| compound | case | measured | method | average volume per atom [Å³/atom] |
|---|---|---|---|---|
| diamond (C) | biaxially strained by +2.4% in the (110) plane | unstrained C (Fd-3m): volume 5.67 Å³/atom (313 K, diffraction) | r2SCAN | 5.9 |